trigonal RbHgTlCl6 (space group No. 149) by DFT-r2SCAN -> computed minimum direct band gap 2.525 eV
monoclinic ordered Cd0.5Zn0.5S (space group No. 8) by DFT-HSE06 -> computed minimum direct band gap 2.520 eV
Rb2K2BeAs2, slab model of the (11-20) surface, about 8 Å thick, orientation given in the ordered crystal's axes, with zinc in place of the outermost beryllium by DFT-PBEsol -> computed minimum direct band gap 0.275 eV
BaCu2Se2 (space group Pnma) by HISS -> computed minimum direct band gap 2.137 eV; vs experiment: optical gap = 1.8 eV (roughly, at room temperature, by optical transmission and diffuse reflectance, on a polycrystal)
Ra2TeF2 (space group I4/mmm), (100) surface, 4.4 Å film by DFT-HSE06 -> computed minimum direct band gap 2.295 eV
(110) chalcopyrite CuBSe2 surface (space group No. 122), 7.4-Å-thick slab by DFT-r2SCAN -> computed minimum direct band gap 1.356 eV
(010) monoclinic Hg3SSe2 surface (space group No. 9), 6.4-Å-thick slab by DFT-HSE06 -> computed minimum direct band gap 1.417 eV
BaLaAgS3 (space group P21/m), (010) surface, 4.2 Å film by BLYP -> computed minimum direct band gap 2.515 eV
MgCd4Se2Te3 (space group Cm), (010) surface, 6.7 Å film by PBEsol+D3(BJ) -> computed minimum direct band gap 1.795 eV
monoclinic CoSeBr (space group No. 12), two-dimensional structure, 2-layer by HISS -> computed minimum direct band gap 2.550 eV, hole effective mass (harmonic mean over directions) 1.900 m0
(010) orthorhombic ordered Bi2S1.5Se1.5 surface (space group No. 26), 11.5-Å-thick slab by HSEsol -> computed minimum direct band gap 2.074 eV
Sr5Sn2, slab model of the (001) surface, ≈8 Å thick, Sn → Pb substitution at the outermost Sn sites by DFT-r2SCAN -> computed minimum direct band gap 0.192 eV